According to DFT (LDA), Ti2Sn (space group I4/mmm) (+1.2% shear strain between [001] and [100]) has a calculated band gap of 0.00 eV. According to DD-r²SCANH, Ac2O3 (space group P-3m1) (at 4 GPa) has a calculated band gap of 6.06 eV. According to HSE06+D3(BJ), Br3ClSb4Se4 (space group #8) has a calculated band gap of 1.37 eV. According to r²SCAN+D3(BJ)-ATM, rhombohedral BiAlO3 (space group R3c) has a calculated band gap of 3.43 eV. At the hybrid DFT (HSE06) level, GeRu4Si3Sr2 (space group #38) (under 7.5 GPa) shows a calculated band gap of 0.00 eV. At the hybrid DFT (HSE06) level, As4CdHgSr4 (space group #8) (under biaxial strain of -0.5% in the (001) plane) shows a calculated band gap of 0.87 eV. At the hybrid DFT (HSE06) level, Ba2S3 (space group P-1) shows a calculated band gap of 2.65 eV. According to PBEsol+DMFT, Sr2Ca2Ru4SiGe3 (space group I4mm) (+1.6% biaxial strain in the (001) plane) has a calculated band gap of 0.00 eV. According to LAK, AgAlHg2Te4 (space group #121) has a calculated band gap of 0.56 eV. At the hybrid DFT (HSE06) level, Ba2Cd2Au4ZnAg (space group C222) shows a calculated band gap of 0.00 eV. At the hybrid DFT (HSE06) level, Sr2CoZnO2Se2 (space group P3m1) (-1.5% uniaxial strain along [11-20], other dimensions held) (remark: not the ground state) shows a calculated band gap of 2.57 eV. At the PBE0@PBE level, ordered Mg0.5Hg0.5S (space group #115) (under 2 GPa) shows a calculated band gap of 2.91 eV. At the evGW0@r²SCAN level, Ba4O3Te (space group #221) shows a calculated band gap of 2.53 eV. According to RS-DDH, Ba2Cu2La2S4SeTe (space group #38) has a calculated band gap of 2.03 eV. According to hybrid DFT (HSE06), MoF3 (molybdenum trifluoride) (space group #12) has a calculated band gap of 1.35 eV. At the evGW@r²SCAN level, Ba3Cu2O5S2Sc2 (space group #139) (-1.5% uniaxial strain parallel to [001]) shows a calculated band gap of 3.18 eV. In experiments on unstrained Ba3Cu2O5S2Sc2 (I4/mmm), the band gap is 3.24 eV (powder, diffuse reflectance). According to HSE06+D3, AgNCO (space group P21/m) has a calculated band gap of 4.48 eV. According to DD-RSH-CAM, reidite (zirconium silicate) has a calculated band gap of 7.51 eV. As measured, ZrSiO4 (phase not stated) has a band gap of 6.5 eV. At the DFT (LDA) level, Ba5SSe4 (space group Immm) shows a calculated band gap of 2.00 eV. According to hybrid DFT (HSE06), ordered Zr4Al0.5In0.5 (space group #83) has a calculated band gap of 0.00 eV. According to DSH, ZrGeO4 (space group I41/a) (-1.5% biaxial strain in the (001) plane) has a calculated band gap of 7.22 eV. At the r²SCAN+D3(BJ) level, TiMo2Sb (space group P42/mmc) shows a calculated band gap of 0.00 eV. According to hybrid DFT (HSE06), AgGa2LiS4 (space group #82) (fixed LiAgGa2Se4 cell) has a calculated band gap of 2.65 eV. According to AM05, CsF6GaSn (space group #1) has a calculated band gap of 4.34 eV.